Computed values

| Compound | Space group | Method | Volume [Å³ per atom] | experimental value |
|---|---|---|---|---|
| cuprous ferrite | Pna21 | HSE06 | 12 | CuFeO2 (R-3m): volume 11.41 Å³/atom (diffraction) |